[DFT-PBE] zinc-blende gallium(III) phosphide (space group F-43m), (110) face, 15.6 Å film: E_vac − E_VBM = 5.30 eV [observed: ionisation energy = 6.01 eV ((110) face)]
[DFT-PBE] tetragonal Co1 Si2 Ti1 Zr1 (space group I-4m2), (100) face, 7.6 Å film: magnetic moment = 0.15 μ_B/atom
[optB88-vdW] monoclinic Ge1 La1 O5 Y1 (space group Pc), As on the O site (site 4 of 10), 1 in 20: net μ_spin per cell = 1 μ_B, largest atomic spin magnetic moment = 0.626 μ_B
[PBEsol+D3] monoclinic Be1 Cd4 Se2 Te3 (space group Cm), (010) face, 6.5 Å film: electron affinity χ = 3.83 eV
[DFT (LDA)] rhombohedral Au2 Mg1 Pb1 Sn2 (space group R3m): density of states N(E) averaged over approximately EF ± 0.4 eV = 0.392 states/eV per atom
[DFT (LDA)] Sc2S2Se (space group I-4m2) (remark: doubtful: the gap is so narrow that the bands may be inverted): electron band mass = 0.21 m₀
[revPBE] orthorhombic Co1 Ge2 Pt1 (space group Pmn2_1), (100) face, 3.6 Å film: density of states N(E) averaged over approximately EF ± 0.2 eV = 0.966 states/eV per atom
[PET-OMat-S+D3(BJ) (machine-learned potential)] monoclinic Mo1 Te4 W1 (space group Cm) (remark: without LO-TO splitting): highest phonon wavenumber at q = 0 (without LO–TO splitting) = 277 cm-1
[MS2] cubic Hf1 N4 Zr3 (space group Pm-3m), Ta on the Hf site, 1 in 4: density of states N(E) averaged over approximately EF ± 0.4 eV = 0.302 states/eV per atom
[DFT (LDA)] ZrSnS4 (space group P2/m), sheet, 3 layers: electron affinity χ = 6.68 eV
[DFT (LDA)] SrPtGe3 (space group I4mm), (100) surface, 4.5 Å film: calculated bandgap energy = 0.00 eV [observed: bulk SrPtGe3 (BaNiSn3 type, I4mm): band gap = 0 eV (a metal, no gap)]
[DFT-PBE] hexagonal lanthanum(III) oxide (space group P-3m1), (0001) face, 6.0 Å film: E_vac − E_VBM = 5.41 eV
[DFT-PBEsol] Au2 La1, film, in (110) orientation,, about 8 Å thick: a-axis lattice constant = 5.964 Å, length of lattice vector b = 5.964 Å, mean nearest-neighbor separation = 2.845 Å, vertical distance between the top and bottom atoms = 6.769 Å
[PBE0] FeSi-type RuSi (space group P213), (001) surface, 21.3 Å film: electron work function = 4.84 eV
[DFT-PBEsol] monoclinic Al5 Ni1 (space group P2/m), (001) face, 12.9 Å film (remark: doubtful: the cells may differ in a second way, such as a distortion that only some of them made, so their differences needn't come from the stated change): E_surf = 0.94 J m⁻²
[DFT-PBE] Li3AlH6 (space group R-3): calculated largest spacing between adjacent energy levels near the Fermi level = 3.679 eV, calculated energy of the lowest unoccupied state relative to the highest occupied state = 3.679 eV
[DFT-PBE] monoclinic Mg1 O2 Zn1 (space group C2/m), (010) face, 6.1 Å film: E_surf = 1.62 J m⁻²
[PET-OMat-S (machine-learned potential)] bcc tantalum metal, Ti at a substitutional site, 1 in 32: ΔE_sub = 0.18 eV
[WC] monoclinic Ge3 O8 Si1 (space group C2), neutral vacancy on the O sublattice (site 4 of 4), 24-atom cell, from the pure elements (remark: doubtful: it includes the strain energy of another functional's geometry): E_form = 3.82 eV
[DFT-PBEsol] SnGeSb4Te8 (space group P-1), neutral Sb vacancy (site 1 of 2), 28-atom cell: density of states N(E) averaged over approximately EF ± 0.4 eV = 0.462 states/eV per atom
[rev-vdW-DF2] trigonal S1 Se1 Zr1 (space group P3m1), 2D sheet, 1 layer (remark: doubtful): E_vac − E_VBM = 6.03 eV
[DFT-PBE] tetragonal Ag2 Al3 Ni1 (space group P4/mmm), neutral Al-on-Ni antisite defect, 24-atom cell, from the pure elements: E_form = 2.73 eV
[PW91] L12-ordered Fe3Pt, (111) face, 8.6 Å film: electron work function = 4.87 eV
[HSE06@PBE] zinc-blende gallium(III) nitride (space group F-43m): calculated bandgap energy = 2.75 eV [observed: band gap = 3.3 eV (zincblende, 0 K, direct)]